Simulation summary

Crystal, Space group, System, Theory, Remark, Result, experimental value
AlAs, No. 216, on the lattice of AlP, LDA, -, ε_s 11, "unstrained AlAs (zincblende, F-43m): static permittivity 10.1 (300 K)"
tetragonal La4Ni3O10, -, +0.8% biaxial strain in the (001) plane, PBEsol, -, volume 12 Å³/atom, unstrained La4Ni3O10 (Cmce): volume 12.16 Å³/atom (diffraction)
Sr3Ti2PbO9, No. 123, -, HSE06, -, computed minimum direct energy gap 2.463 eV, -
W4SeS7, No. 8, -1% biaxial strain in the (100) plane, r2SCAN+rVV10, doubtful, electron effective mass 0.50 m0, -
InSbSeTe2, No. 160, -, LDA, -, formation energy per atom -0.3 eV per atom, -
Y6ScGaN8, P2/m, -, HSE06, -, computed minimum direct energy gap 1.301 eV, -
Sn2PbSi, Pmm2, -, PET-OMat-S (machine-learned potential), -, lowest ω_opt(Γ) (< 0 if imaginary) 33.61 1/cm, -
moncheite (PtTe2), -, -, rSCAN, -, N(E) within ~0.2 eV of E_F 0.395 states/eV per atom; average Fermi velocity 5.576 10⁵ m/s, -
GeO2, No. 141, -, HSEsol, -, computed bandgap energy 4.3 eV, "GeO2 (rutile, P42/mnm): band gap 4.68 eV"
Li5TaO5, C2/m, -0.75% uniaxial strain along [100], PBE, -, volume 10 Å³/atom, -
LaYPt4Si4, P4mm, -, PET-MAD-S 1.6 (machine-learned potential), -, formation energy per atom -1.2 eV per atom, -
HgS, No. 186, -, r2SCAN, -, B_0 58 GPa, HgS (phase not stated): bulk modulus 68.6 GPa
HfSn3Te8, R-3m, -, MACE-MPA-0 (machine-learned potential), -, B_0 22 GPa, -
ZrSi, No. 65, -, PET-OMat-S (machine-learned potential), -, volume 18 Å³/atom, ZrSi (Cmcm): volume 17.49 Å³/atom (diffraction)
NaAlSSe, No. 160, -, PET-MAD-S 1.6 (machine-learned potential), -, c44 4.91 GPa; Hill-averaged Poisson ratio 0.346, -
TaMoS2Te2, No. 156, -, r2SCAN+rVV10, -, N(E) within ~0.2 eV of E_F 0.557 states/eV per atom, -
CaTiCd4Sb4, No. 10, -, RPBE, -, formation energy per atom -0.2 eV per atom, -
Cs4SnPb3Br12, No. 229, -, PBEsol, -, formation energy per atom -1.4 eV per atom, -
InGa2P3, No. 156, on the lattice of InGa2As3, PET-OMAD-S (machine-learned potential), -, B_0 42 GPa, -
MgBr2, -, 2D sheet, LDA, -, computed minimum direct energy gap 4.364 eV, -
Al2NP, No. 156, +1% biaxial strain in the (0001) plane, LDA, -, lowest ω_opt(Γ) (< 0 if imaginary) 149.0 1/cm, -
VTiCN, P4/mmm, -, SevenNet-0 (machine-learned potential), -, volume 10 Å³/atom, -
HfMoC, P31m, -, PET-MAD-S 1.6 (machine-learned potential), -, c44 110.9 GPa, -
Ca2HfSnO6, P4/mmm, -, PBE, doubtful: it includes the strain energy of another functional's geometry, formation energy per atom -2.6 eV per atom, -
ZrTiN2, No. 12, -4.5% uniaxial strain along [001], PBEsol, -, N(E) within ~0.4 eV of E_F 0.372 states/eV per atom; ΔE vs. the undeformed cell 27.81 meV/atom; longitudinal stress in uniaxial tension (+) or compression (−) -18.87 GPa, -
NiCl2, -, "sheet, +2.4% biaxial strain in its plane", PBE+U, -, ionization potential (IP) 7.9 eV, -
Ge3Si3N8, No. 5, -, GLLB-SC, -, computed bandgap energy 4.4 eV, -
SnGeSb2Te5, No. 1, P1 order with 56% unlike pairs, r2SCAN, doubtful: it includes the strain energy of another functional's geometry, formation energy per atom -0.1 eV per atom, -
SnGe3O8, Pmmm, -, PBE, -, harmonic mean of the directional hole effective masses 1.460 m0, -
ZrS2, -, "2D sheet, -2% biaxial strain in its plane", HSE06@PBE, -, electron affinity 4.9 eV, -
Cu2GaInO4, No. 164, -, vdW-DF-cx, -, computed bandgap energy 0.4 eV, -
cubic double perovskite Sr2NiMoO6, -, -2% biaxial strain in the (001) plane, PBEsol, -, largest single-site spin moment (m_max) 1.545 μB; ΔE vs. the undeformed cell 9.371 meV/atom; avg. in-plane stress (+ = tension) -6.348 GPa, "unstrained Sr2NiMoO6 (I4/m): ordered moment 1.92 μB (for Ni, 2 K, neutron powder diffraction)"